First-principles data

Within r²SCAN, Al2AuCuO4 (No. 187) is found to have a volume of 10.5 Å³/atom.
Within r2SCAN+rVV10, SnTe5 (No. 164) is found to have a volume of 31.4 Å³/atom.
CaGe2O5 (No. 55) was studied in r²SCAN, where its volume equals 10.8 Å³/atom. In experiments on CaGe2O5 (P1), the volume is 11.28 Å³/atom (diffraction).
La2O7Pd2 (No. 227) was studied in r²SCAN, where its volume equals 13.2 Å³/atom.
CaGa4O7 (No. 15) was studied in HSE, where its volume equals 13.6 Å³/atom. In the lab, CaGa4O7 (C2/c) shows a volume of 13.36 Å³/atom (diffraction).
Within r²SCAN, Cd3Pd (No. 139) is found to have a volume of 18.6 Å³/atom.
Ge3TaTi4 (No. 162) was studied in r²SCAN, where its volume equals 16.3 Å³/atom.
Within r²SCAN, Ce2InO2 (I4/mmm) is found to have a volume of 21.9 Å³/atom.
Within r²SCAN, Cu2InAlTe4 (I-4) is found to have a volume of 28.8 Å³/atom.
Within r2SCAN+rVV10, La10Te19 (No. 86) is found to have a volume of 32.6 Å³/atom.
CY3 (No. 71) was studied in vdW-DF3-opt2, where its volume equals 24.8 Å³/atom.
Within r²SCAN, Ba3Dy4O9 (No. 155) is found to have a volume of 17.0 Å³/atom. As measured, Ba3Dy4O9 (R3) has a volume of 17.13 Å³/atom (diffraction).
Sc3SbTe3 (I4132) was studied in r²SCAN, where its volume equals 29.0 Å³/atom.
Within r²SCAN, Ga3InO6 (No. 8) is found to have a volume of 11.7 Å³/atom.
Within HSE, ilmenite MgO3Ti is found to have a volume of 10.2 Å³/atom. When it is measured, the volume is 10.25 Å³/atom (diffraction).
AgInTe4Zn2 (No. 121) was studied in HSE06+D3, where its volume equals 29.9 Å³/atom.
AgCu7Ga8O16 (No. 1) was studied in r²SCAN, where its volume equals 12.3 Å³/atom.
Within r²SCAN, B24FTa36 (No. 83) (spin-unpolarized) is found to have a volume of 12.5 Å³/atom.
Cu2LiPSe4 (No. 121) was studied in r2SCAN+rVV10, where its volume equals 20.9 Å³/atom.
Cd2SiO4 (Pnma) was studied in r²SCAN, where its volume equals 15.5 Å³/atom.
Within HSE06+D3, GaN is found to have a volume of 11.1 Å³/atom. When it is measured, the volume is 11.52 Å³/atom (diffraction).
C3Sb2Zr5 (No. 166) was studied in r²SCAN, where its volume equals 17.0 Å³/atom.
Fe3Ga2Ge4 (Cm) (no spin) was studied in r²SCAN, where its volume equals 13.6 Å³/atom.
KAlSiO4 (P31c) was studied in r2SCAN+rVV10, where its volume equals 14.2 Å³/atom. Experimentally, it has a volume of 14.32 Å³/atom (diffraction).
As16Cd3FeIn8Sn4 (No. 119) was studied in r2SCAN+rVV10, where its volume equals 27.6 Å³/atom.
Within r²SCAN, InPt6Zn (No. 225) is found to have a volume of 15.5 Å³/atom.
Within vdW-DF3-opt2, NbTe4Zr (No. 12) is found to have a volume of 27.6 Å³/atom.
Within r2SCAN+U, orthorhombic InO4V is found to have a volume of 13.6 Å³/atom. Measurements on it find a volume of 13.53 Å³/atom (diffraction).
Within r²SCAN, Ge4NdNi6 (No. 187) is found to have a volume of 13.8 Å³/atom.
Within r2SCAN+D4, SeSi (No. 62) is found to have a volume of 21.9 Å³/atom.
Ga16La7O36W (No. 8) was studied in r²SCAN, where its volume equals 12.8 Å³/atom.
Within r²SCAN, GeO6Ti2 (No. 136) is found to have a volume of 10.1 Å³/atom.